DFT results

KMnSn [P4/nmm] / DFT-PBE / enthalpy of formation 0.09 eV per atom
orthorhombic CsSrVO4 [Cmcm] / DFT-PBE / enthalpy of formation -2.57 eV per atom
rhombohedral Ag3S8 [R-3] / DFT-PBE / enthalpy of formation 0.08 eV per atom
triclinic Li5HF6 [P1] / hybrid DFT (HSE06) / enthalpy of formation -2.79 eV per atom
tetragonal LaCo2Ni2B4 [P42] / DFT-PBE / enthalpy of formation -0.40 eV per atom
SrF4 [P4/nmm] / hybrid DFT (HSE06) / enthalpy of formation -2.26 eV per atom
monoclinic MnTcI2Br4 [C2] / r2SCAN+U / enthalpy of formation -0.73 eV per atom
Ni9Ga7 [Immm] / DFT (r2SCAN) / enthalpy of formation -0.33 eV per atom
CsNaSnO3 [Cmcm] / DFT (r2SCAN) / enthalpy of formation -1.79 eV per atom
orthorhombic ScNiSi2 [Cmcm] / DFT (r2SCAN) / enthalpy of formation -0.77 eV per atom
rhombohedral CaPb2WO6 [R3] / DFT (r2SCAN) / enthalpy of formation -2.18 eV per atom
rhombohedral Cs3BaI5 [R-3c] / DFT (r2SCAN) / enthalpy of formation -1.82 eV per atom
orthorhombic CaPt(CN)2 [Imma] / DFT-PBE / enthalpy of formation -0.38 eV per atom
monoclinic Cu2SiTe3 [Cc] / DFT (r2SCAN) / enthalpy of formation -0.11 eV per atom
monoclinic Ti3O5 [C2/m] / DFT (r2SCAN) / enthalpy of formation -3.21 eV per atom; vs experimental value: Ti3O5 (A (low-temperature solid), C2/m): formation enthalpy -2459.2 kJ/mol (298 K)
monoclinic Li2FeS2 [P21/m] / DFT (r2SCAN) / enthalpy of formation -1.10 eV per atom
rhombohedral Ca3N2 [R-3c] / r2SCAN+rVV10 / enthalpy of formation -0.98 eV per atom; vs experimental value: Ca3N2 (hexagonal): formation enthalpy -432 kJ/mol
triclinic TlC4N3 [P-1] / DFT (r2SCAN) / enthalpy of formation 0.38 eV per atom
ZrTi2N [Cmmm] / DFT (r2SCAN) / enthalpy of formation -1.11 eV per atom
tetragonal Cs2Cu3Se3 [P4/nmm] / DFT (r2SCAN) / enthalpy of formation -0.66 eV per atom
RuVO5 [Cmc21] / r2SCAN+U / enthalpy of formation -1.70 eV per atom
monoclinic K2Cu2TiSe4 [Cm] / DFT-PBE / enthalpy of formation -0.94 eV per atom
cubic perovskite LaCrO3 / r2SCAN+U / enthalpy of formation -3.16 eV per atom; vs experimental value: LaCrO3 (Pnma): formation enthalpy -1536 kJ/mol (298.15 K, from solid-state cell emf measured at 875-1175 K)
orthorhombic RbMo2O6 [Cmmm] / DFT (r2SCAN) / enthalpy of formation -2.17 eV per atom